GGA-PBEsol predicts that Sc3Si6N11 in P4bm (fixed Y3Si6N11 cell) has a computed smallest direct gap of 2.514 eV.
GGA-PBE gives Na2CO3 in C2/m (+1.2% biaxial strain in the (100) plane) a unit cell dimension a of 8.891 Å, a cell parameter along the b axis of 5.404 Å, a unit-cell parameter c of 6.217 Å, a volumetric mass density of 2.411 g cm⁻³, an average distance from each atom to its closest neighbor of 1.695 Å and a minimum first-shell distance around Na of 2.349 Å. In experiments on Na2CO3 (C2/m), a = 8.92, b = 5.245, c = 6.05 Å (single crystal, 295 K, single-crystal X-ray diffraction, on the paper's own axes). In experiments on unstrained Na2CO3 (C2/m), the density is 2.48 g/cm³ (293 K).
GGA-PBEsol gives IrAg in Cmmm a DOS near E_F (about ±0.2 eV) of 1.038 states/eV per atom and a mean Fermi velocity ⟨v_F⟩ of 3.851 10⁵ m/s.
GGA-PBEsol predicts that zirconium(IV) sulfide (ZrS2) in Fm-3m has a V/N of 20 Å^3/atom.